Simulation summary

| crystal | symmetry | system | experiment | functional | result |
|---|---|---|---|---|---|
| wurtzite boron nitride | - | -2% equibiaxial strain in (10-10) | BN (hexagonal (layered), P63/mmc): smallest direct gap 6.42 eV (film, 300 K, photocurrent excitation spectroscopy) | r²SCAN | theoretical min. direct gap 8.700 eV |
| calcite-type cadmium carbonate | - | - | - | r²SCAN | theoretical E$_{gap}$ 3.47 eV |
| CdPbSe2 | P-4m2 | - | - | revPBE | average electron effective mass 0.31 m0 |
| silver nitrate | R-3c, #167 | - | AgNO3 (Pbca): volume 12.97 Å³/atom (diffraction) | GGA-PBEsol | mean atomic volume 12.7 Å³/atom |
| hcp magnesium | P6$_{3}$/mmc, #194 | 1 GPa | Mg (P63/mmc) at ambient pressure: volume 23.24 Å³/atom (diffraction) | GGA-PBEsol | mean atomic volume 21.9 Å³/atom |
| δ′-niobium nitride | P6$_{3}$/mmc, #194 | 8 GPa | NbN (fcc, Fm-3m) at ambient pressure: resistivity 78 μΩ cm | r²SCAN | electrical resistivity at 300 K 16.2 μΩ cm |
| CuLaSe$_{2}$ | R-3m, #166 | - | - | DFT-LDA | theoretical min. direct gap 2.136 eV |
| AsNaZn | P4/nmm, #129 | - | - | GGA-PBEsol | Hill shear modulus 23.58 GPa; isotropic Young's modulus in the Voigt–Reuss–Hill (VRH) scheme 59.74 GPa; elastic stiffness c11 101.4 GPa; elastic stiffness c12 15.63 GPa; elastic stiffness c13 21.71 GPa |
| C$_{2}$TaTiV | R3m, #160 | - | - | PET-OMAD-S (machine-learned potential) | elastic stiffness c44 95.05 GPa; isotropic Poisson ratio (VRH) 0.263; polycrystalline longitudinal sound velocity 6.388 km/s; transverse acoustic velocity v$_{T}$ in polycrystalline form 3.623 km/s; θ$_{D}$ from the mean sound velocity 533.6 K |
| CrB-type GaLa | - | - | - | GGA-PBEsol | mean atomic volume 26.5 Å³/atom |
| Cu$_{3}$Ga$_{2}$InO$_{6}$ | C2/m, #12 | - | - | PET-OMAD-S (machine-learned potential) | Hill shear modulus 53.13 GPa; isotropic Young's modulus in the Voigt–Reuss–Hill (VRH) scheme 142.6 GPa; maximum phonon frequency at Γ (simulation cell) 679.7 cm⁻¹; ΔH$_{mix}$ relative to CuGaO$_{2}$ (R-3m) and CuInO$_{2}$ (R-3m) 14.19 meV atom⁻¹; isotropic Poisson ratio (VRH) 0.342; polycrystalline longitudinal sound velocity 5.900 km/s |
| ZnO | F-43m | +0.75% biaxial strain in the (001) plane | unstrained ZnO (zinc blende, F-43m): band gap 3.27 eV | PW91 | theoretical E$_{gap}$ 0.69 eV |